Computed values

| Formula | Space group | System | experiment | Method | Result |
|---|---|---|---|---|---|
| LaB₂C₂ | No. 127 | - | - | PBE | density of states within about 0.4 eV of the Fermi level 0.195 states/eV per atom |
| TaNb₂Ge₆ | No. 21 | - | - | r2SCAN+rVV10 | density of states within about 0.4 eV of the Fermi level 0.326 states/eV per atom |
| Ni3AgIn8 | P422 | - | - | LDA | density of states within about 0.4 eV of the Fermi level 0.508 states/eV per atom |
| Sr₂HgBi₂ | No. 72 | - | - | PBE+D3 | density of states within about 0.4 eV of the Fermi level 0.243 states/eV per atom |
| TaTi3Si4 | Fmmm | - | - | PBE | density of states within about 0.4 eV of the Fermi level 0.603 states/eV per atom; energy of mixing from TiSi and TaSi in the Cmmm structure 3.106 meV/atom |
| YB₂C₂ | No. 12 | neutral Hᵢ defect, 30-atom cell | - | r2SCAN | density of states within about 0.4 eV of the Fermi level 0.141 states/eV per atom |
| Na4Fe3ZnAs4 | Pmm2 | Pb substituting for As (next to 3 Fe and 1 Zn), 12.5% Pb | - | PBEsol | density of states within about 0.4 eV of the Fermi level 0.598 states/eV per atom; spin polarisation near the Fermi level -35.13 %; net spin moment of the cell 16.93 μB; largest spin moment on one atom 2.762 μB |
| Si₂CGe | No. 156 | As_C defect (site 1 of 2), 1 in 8 | - | PBE | density of states within about 0.4 eV of the Fermi level 0.144 states/eV per atom |
| Ti₅Ge₃ | No. 193 | - | - | r2SCAN | density of states within about 0.4 eV of the Fermi level 0.647 states/eV per atom |
| PtFeNi6 | Fm-3m | - | - | revPBE | density of states within about 0.4 eV of the Fermi level 1.127 states/eV per atom; spin polarisation near the Fermi level -58.03 %; largest spin moment on one atom 3.016 μB |
| C14 HfAl₂ | - | - | - | PBEsol | density of states within about 0.4 eV of the Fermi level 0.354 states/eV per atom |
| Sn7Ge | P-43m | P substituting for Ge, 1 in 4 | - | r2SCAN | density of states within about 0.4 eV of the Fermi level 0.124 states/eV per atom |
| Fe₂AlB₂ MAB phase | - | - | ordered moment = 1.3 μB (for Fe, 8 K, neutron powder diffraction) | rSCAN | density of states within about 0.4 eV of the Fermi level 0.223 states/eV per atom; spin polarisation near the Fermi level 10.13 %; largest spin moment on one atom 1.570 μB |
| TaNbAl₆ | No. 123 | Hg_Al defect (next to 8 Al and 4 Ta), 1 in 24 | - | PBE | density of states within about 0.4 eV of the Fermi level 0.204 states/eV per atom |
| HfZrN₂ | No. 141 | neutral Zr_Hf defect, 32-atom cell | - | r2SCAN | density of states within about 0.4 eV of the Fermi level 0.302 states/eV per atom |
| Ta₅As₄ | No. 87 | neutral Va_Ta defect (12-fold site), 27-atom cell | - | PBE | density of states within about 0.4 eV of the Fermi level 0.435 states/eV per atom |
| Al₃In | No. 166 | Sn_In defect, under -1.5% of biaxial strain in the (111) plane, 1 in 9 | - | PBE | density of states within about 0.4 eV of the Fermi level 0.440 states/eV per atom |
| Ti | Cmmm | Hf substituting for Ti (14-fold site), under +3% of biaxial strain in the (10-10) plane, 2.78% Hf | - | PBE | density of states within about 0.4 eV of the Fermi level 1.211 states/eV per atom |
| Hf₂CH | No. 166 | - | - | PBE | density of states within about 0.4 eV of the Fermi level 0.452 states/eV per atom |
| V₂AlO₄ | No. 74 | Mn_V defect (6-fold site), 1 in 8 | - | PBEsol | density of states within about 0.4 eV of the Fermi level 0.488 states/eV per atom; spin polarisation near the Fermi level 83.84 %; net spin moment of the cell 21.98 μB; largest spin moment on one atom 3.841 μB |
| Ti3MoSe4Te4 | P3m1 | Bi substituting for Te (site 1 of 4), 25% Bi | - | rev-vdW-DF2 | density of states within about 0.4 eV of the Fermi level 0.559 states/eV per atom |
| Ru₂CuAl | No. 31 | Ge_Al defect, 25% Ge | - | PBEsol | density of states within about 0.4 eV of the Fermi level 0.966 states/eV per atom |
| PdCoPt₃Ni₃ | No. 115 | - | - | PBEsol | density of states within about 0.4 eV of the Fermi level 1.295 states/eV per atom; spin polarisation near the Fermi level -43.41 %; largest spin moment on one atom 1.921 μB |
| LaRh₃B₂ | No. 191 | - | - | r2SCAN+SOC | density of states within about 0.4 eV of the Fermi level 0.421 states/eV per atom |